In2Ga3AlN6 in Pm; DFT (PBE); volume per atom 13.0 Å³/atom
Al2GaSb3 in P3m1; DFT (PBE); volume per atom 30.2 Å³/atom
CaCdF4 in R-3m; DFT (PBEsol); volume per atom 13.1 Å³/atom
Ti4CN3 in P4/mmm; DFT (PBE); volume per atom 9.7 Å³/atom
zirconium nitride in P6_3/mmc; DFT (LDA); volume per atom 11.5 Å³/atom [expt.: ZrN (Fm-3m): volume 11.99 Å³/atom (diffraction)]
PbBi2La in P4/mmm; DFT (r2SCAN); volume per atom 31.3 Å³/atom
BeZnSeTe in P3m1; RPBE; volume per atom 24.5 Å³/atom
barium zirconate in I4/mcm; DFT (PBEsol); volume per atom 14.6 Å³/atom [expt.: BaZrO3 (Pm-3m): volume 14.73 Å³/atom (diffraction)]
AlInPAs in R3m; DFT (PBE); volume per atom 24.8 Å³/atom
InSc2N3 in I4/mmm; DFT (PBE); volume per atom 12.0 Å³/atom
natrite (sodium carbonate); DFT (r2SCAN); volume per atom 11.1 Å³/atom [expt.: volume 11.56 Å³/atom (295 K, diffraction)]
ZrSSe in P3m1; PBE+D3(BJ); volume per atom 23.1 Å³/atom